{"formula": "YGe2NbO8", "sg": "I-4, tetragonal", "xc": "SCAN", "calculated largest spacing between adjacent energy levels near the Fermi level [eV]": 3.277, "calculated E_gap (HOMO-LUMO) [eV]": 3.277}
{"formula": "Mg2AsI", "sg": "P3m1, trigonal", "case": "with -0.75% equibiaxial strain parallel to (0001) in the ordered crystal's frame", "xc": "DFT (LDA)", "calculated largest spacing between adjacent energy levels near the Fermi level [eV]": 0.674, "calculated E_gap (HOMO-LUMO) [eV]": 0.674}
{"formula": "HfC (hafnium(IV) carbide)", "sg": "P6_3mc, hexagonal", "case": "N_C defect (4-fold site), 1 of 16 replaced", "xc": "hybrid DFT (HSE06)", "calculated largest spacing between adjacent energy levels near the Fermi level [eV]": 1.011, "calculated E_gap (HOMO-LUMO) [eV]": 0.000}
{"formula": "ordered PbZr0.5Ti0.5O3", "sg": "Pmm2, orthorhombic", "case": "Va_O[0] defect (next to 1 Ti and 1 Zr), 30-atom host supercell", "xc": "PBE0", "remark": "doubtful", "calculated largest spacing between adjacent energy levels near the Fermi level [eV]": 2.396}
{"formula": "AlGaInScO6", "sg": "R3, rhombohedral", "case": "In_Al[0] defect, 40-atom host supercell", "xc": "DFT (PBE)", "calculated largest spacing between adjacent energy levels near the Fermi level [eV]": 3.081, "calculated E_gap (HOMO-LUMO) [eV]": 3.081}
{"formula": "4H-carborundum", "case": "Bi_Si defect (site 1 of 2), 1 of 16 replaced", "xc": "GFN1-xTB (tight binding)", "calculated largest spacing between adjacent energy levels near the Fermi level [eV]": 2.470, "calculated E_gap (HOMO-LUMO) [eV]": 0.000, "measured": "undoped SiC (4H, P63mc): band gap = 3.3 eV (indirect)"}
{"formula": "ScTaO4", "sg": "I-4m2", "case": "F substituting for O (next to 1 Sc and 2 Ta), 12.5% F", "xc": "hybrid DFT (HSE06)", "remark": "doubtful: the moment doesn't fit the electron count, so bands are partly filled on this k-mesh", "calculated largest spacing between adjacent energy levels near the Fermi level [eV]": 3.519, "calculated E_gap (HOMO-LUMO) [eV]": 0.000, "net μ_spin per cell [μB]": 0.770, "max. atomic spin moment ms [μB]": 0.310}
{"formula": "ordered Ge0.5Si0.5O2", "sg": "Cmmm, orthorhombic", "case": "Bi_Ge defect, 1 of 4 replaced", "xc": "HSEsol", "remark": "doubtful", "calculated largest spacing between adjacent energy levels near the Fermi level [eV]": 1.727, "net μ_spin per cell [μB]": 0.000, "max. atomic spin moment ms [μB]": 0.000}
{"formula": "ordered In0.25Ga0.25Al0.5N", "sg": "Pm, monoclinic", "xc": "DFT (PBEsol)", "calculated largest spacing between adjacent energy levels near the Fermi level [eV]": 1.825, "calculated E_gap (HOMO-LUMO) [eV]": 1.825}
{"formula": "ordered In0.5Ga0.5S", "sg": "Pmn2_1, orthorhombic", "case": "Cl_S defect (next to 2 Ga and 1 In), 1 of 16 replaced", "xc": "DFT (PBEsol)", "calculated largest spacing between adjacent energy levels near the Fermi level [eV]": 0.735, "calculated E_gap (HOMO-LUMO) [eV]": 0.000}
{"formula": "ordered InSb0.25P0.75", "sg": "P-43m, cubic", "xc": "DFT (r2SCAN)", "calculated largest spacing between adjacent energy levels near the Fermi level [eV]": 0.369, "calculated E_gap (HOMO-LUMO) [eV]": 0.369}
{"formula": "SnSi3O8", "sg": "C2", "xc": "hybrid DFT (HSE06)", "calculated largest spacing between adjacent energy levels near the Fermi level [eV]": 5.434, "calculated E_gap (HOMO-LUMO) [eV]": 5.434}
{"formula": "MgZn3O4", "sg": "P3m1", "case": "In substituting for Zn (site 2 of 3), 16.7% In", "xc": "hybrid DFT (HSE06)", "calculated largest spacing between adjacent energy levels near the Fermi level [eV]": 0.574, "calculated E_gap (HOMO-LUMO) [eV]": 0.000, "measured": "Mg0.25Zn0.75O (alloy, wurtzite, P63mc): band gap = 3.8 eV (film, 300 K, optical absorption)"}
{"formula": "GaN (gallium mononitride)", "sg": "P6_3mc, hexagonal", "case": "Va_Ga[0] defect, biaxially strained by +4.5% in the (0001) plane, cell of 36 atoms", "xc": "HSE06@PBE", "calculated largest spacing between adjacent energy levels near the Fermi level [eV]": 0.551, "calculated E_gap (HOMO-LUMO) [eV]": 0.257, "net μ_spin per cell [μB]": 2.999, "max. atomic spin moment ms [μB]": 0.240, "measured": "undoped GaN (hexagonal, P63mc): band gap = 3.4 eV"}
{"formula": "Sn3S4Se2", "sg": "P-3m1, trigonal", "case": "Br_Se defect, 1 of 8 replaced", "xc": "DFT (LDA)", "calculated largest spacing between adjacent energy levels near the Fermi level [eV]": 0.388, "calculated E_gap (HOMO-LUMO) [eV]": 0.000}
{"formula": "Li2ZrN2", "sg": "P-3m1", "case": "neutral Zr vacancy, 45-atom cell", "xc": "DFT (PBE)", "remark": "doubtful: the moment doesn't fit the electron count, so bands are partly filled on this k-mesh", "calculated largest spacing between adjacent energy levels near the Fermi level [eV]": 1.893, "calculated E_gap (HOMO-LUMO) [eV]": 0.000}
{"formula": "ordered MoS0.5Se1.5", "sg": "P3m1, trigonal", "xc": "DFT (LDA)", "calculated largest spacing between adjacent energy levels near the Fermi level [eV]": 0.762, "calculated E_gap (HOMO-LUMO) [eV]": 0.762}
{"formula": "Sc4InN5", "sg": "R-3m", "case": "neutral Sc vacancy (site 2 of 2), 30-atom cell", "xc": "optB88-vdW", "remark": "doubtful: the moment doesn't fit the electron count, so bands are partly filled on this k-mesh", "calculated largest spacing between adjacent energy levels near the Fermi level [eV]": 1.198, "calculated E_gap (HOMO-LUMO) [eV]": 0.000}
{"formula": "ordered Sc0.25Al0.75N", "sg": "Pm-3m, cubic", "case": "O_N defect (next to 6 Al), 12.5% O substitution", "xc": "DFT (PBE)", "calculated largest spacing between adjacent energy levels near the Fermi level [eV]": 1.865, "calculated E_gap (HOMO-LUMO) [eV]": 0.000}
{"formula": "ordered Mg0.5Zn0.5O", "sg": "P3m1, trigonal", "case": "Va_Mg[0] defect, biaxially strained by +2% in the (0001) plane, cell of 36 atoms", "xc": "HSE06+D3(BJ)-ATM", "calculated largest spacing between adjacent energy levels near the Fermi level [eV]": 2.759, "calculated E_gap (HOMO-LUMO) [eV]": 0.297, "net μ_spin per cell [μB]": 2, "max. atomic spin moment ms [μB]": 0.458, "measured": "Mg0.5Zn0.5O (alloy, P63mc): band gap = 4.5 eV (film)"}
{"formula": "TiSiC2", "sg": "P3m1, trigonal", "xc": "RPBE", "calculated largest spacing between adjacent energy levels near the Fermi level [eV]": 1.097, "calculated E_gap (HOMO-LUMO) [eV]": 1.097}
{"formula": "TiGeO4", "sg": "Cmmm, orthorhombic", "xc": "hybrid DFT (HSE06)", "calculated largest spacing between adjacent energy levels near the Fermi level [eV]": 2.751, "calculated E_gap (HOMO-LUMO) [eV]": 2.751}
{"formula": "α-quartz silicon(IV) oxide", "case": "Sb_Si defect, 16.7% Sb substitution", "xc": "DFT (PBEsol)", "calculated largest spacing between adjacent energy levels near the Fermi level [eV]": 2.716, "calculated E_gap (HOMO-LUMO) [eV]": 0.272, "measured": "undoped SiO2 (quartz, P3121): band gap = 9.0 eV (approximate)"}
{"formula": "LiH", "sg": "R-3m", "case": "under -2.4% of biaxial strain in the (111) plane", "xc": "HSE06@PBE", "calculated largest spacing between adjacent energy levels near the Fermi level [eV]": 3.950, "calculated E_gap (HOMO-LUMO) [eV]": 3.950}